VReSb4 in #8 by PET-OMAD-S (machine-learned potential) (remark: without LO-TO splitting) -> maximum zone-center phonon frequency (no LO-TO splitting) 271 cm⁻¹
Al3BN4 in #215, ε_biax = +1% in the (110) plane, all other strains zero by r²SCAN -> mean nearest-neighbour distance 1.749 Å, shortest bond length from B to its first coordination sphere 1.663 Å, largest B–ligand distance in the first coordination shell 1.678 Å
barium aluminum tantalate in #225 by r2SCAN+D3(BJ)-ATM -> electron effective mass 0.92 mₑ
NbSnS2Se2 in #187 by BEEF-vdW -> formation energy from the elements -0.49 eV per atom
AgCuCdSnSe4 in #82 by HSE -> computed electronic band gap 0.59 eV
D03 Fe3Ge, +2.4% axial strain in the [111] direction by BEEF-vdW -> net magnetic moment μ 1.52 Bohr magnetons per atom [lab value: unstrained Fe3Ge (Fm-3m): saturation moment per atom 1.323 μB (saturation magnetisation)]
Rb2ZrCl2Br4 in C2/m by PET-MAD-S 1.6+D3(BJ) (machine-learned potential) -> formation energy from the elements -2.16 eV per atom
AgNCO in #11, ε_biax = +2% in the (001) plane, all other strains zero by HSE06+D3 -> computed electronic band gap 4.46 eV